## CoSnO₂ (P6₃/mmc, No. 194)
LDA+SOC results
density of states within about 0.2 eV of the Fermi level: 0.267 states/eV per atom

## ScZrRuPt (F4̄3m, No. 216), (001) plane strained biaxially by +2%
SOGGA results
density of states within about 0.2 eV of the Fermi level: 0.628 states/eV per atom
mean Fermi velocity: 4.869 10⁵ m/s
mean in-plane stress, positive in tension: 1.550 GPa

## CaLa₂Ir (R3m, No. 160), under 4 GPa pressure
r²SCAN results
density of states within about 0.2 eV of the Fermi level: 1.066 states/eV per atom
mean Fermi velocity: 2.974 10⁵ m/s

## NiPt (R3̄m, No. 166), (101̄0) plane strained biaxially by +2.25%
HLE17 results
density of states within about 0.2 eV of the Fermi level: 0.848 states/eV per atom
mean Fermi velocity: 4.306 10⁵ m/s
spin polarisation near the Fermi level: -61.54 %
largest spin moment on one atom: 0.855 μB
experimental value: unstrained Ni0.5Pt0.5 (alloy, Fm-3m): ordered moment = 0.28 μB (for Ni, magnetic diffuse neutron scattering)

## CaAgZnSi2 (I-4m2)
HISS results
density of states within about 0.2 eV of the Fermi level: 0.144 states/eV per atom

## Mn₃Ga₂Al (Cmmm, No. 65), shear strain of +3% between the [010] and [001] directions
r²SCAN+rVV10 results
density of states within about 0.2 eV of the Fermi level: 0.443 states/eV per atom
spin polarisation near the Fermi level: -34.68 %
largest spin moment on one atom: 2.964 μB
energy relative to the unstrained cell: 3.778 meV/atom
shear stress: 3.073 GPa

## BaMg₂AgZn (I4mm, No. 107)
r²SCAN results
density of states within about 0.2 eV of the Fermi level: 0.671 states/eV per atom

## YScZr (P3m1, No. 156)
LDA results
density of states within about 0.2 eV of the Fermi level: 1.287 states/eV per atom
mean Fermi velocity: 2.499 10⁵ m/s

## ordered MoTa₀.₅Nb₀.₅C₂ (Pmm2, No. 25)
PBEsol results
density of states within about 0.2 eV of the Fermi level: 0.442 states/eV per atom
shear modulus (Hill average): 166.8 GPa
Young's modulus (Hill average): 430.7 GPa
Poisson's ratio (Hill average): 0.291
longitudinal speed of sound in a polycrystal: 7.490 km/s
transverse speed of sound in a polycrystal: 4.065 km/s

## Y2AgSn (Fm-3m)
LDA results
density of states within about 0.2 eV of the Fermi level: 0.985 states/eV per atom
mean Fermi velocity: 2.264 10⁵ m/s
shear modulus (Hill average): 27.41 GPa
Young's modulus (Hill average): 73.93 GPa
elastic constant C11: 99.82 GPa
elastic constant C12: 71.96 GPa

## BaLaPt₄ (F4̄3m, No. 216), lattice fixed to that of CaLaPt₄
r²SCAN+SOC results
density of states within about 0.2 eV of the Fermi level: 0.611 states/eV per atom

## TaMo₃ (P4/nmm, No. 129)
rSCAN results
density of states within about 0.2 eV of the Fermi level: 0.406 states/eV per atom

## Mo₂RhCo (Pmmm, No. 47)
PBEsol results
density of states within about 0.2 eV of the Fermi level: 0.616 states/eV per atom
mean Fermi velocity: 4.948 10⁵ m/s
shear modulus (Hill average): 135.7 GPa
Young's modulus (Hill average): 352.1 GPa
Poisson's ratio (Hill average): 0.297
longitudinal speed of sound in a polycrystal: 6.557 km/s

## MgMoPt6 (P4/mmm)
optB86b-vdW results
density of states within about 0.2 eV of the Fermi level: 0.690 states/eV per atom

## ZrPtPdMg (F-43m)
HSE03 results
density of states within about 0.2 eV of the Fermi level: 0.522 states/eV per atom
mean Fermi velocity: 6.396 10⁵ m/s
shear modulus (Hill average): 38.85 GPa
Young's modulus (Hill average): 106.9 GPa
elastic constant C11: 174.4 GPa
elastic constant C12: 129.0 GPa

## LaPd₂GeSi (I4mm, No. 107), lattice fixed to that of LaCu₂GeSi
HSE06 results
density of states within about 0.2 eV of the Fermi level: 0.413 states/eV per atom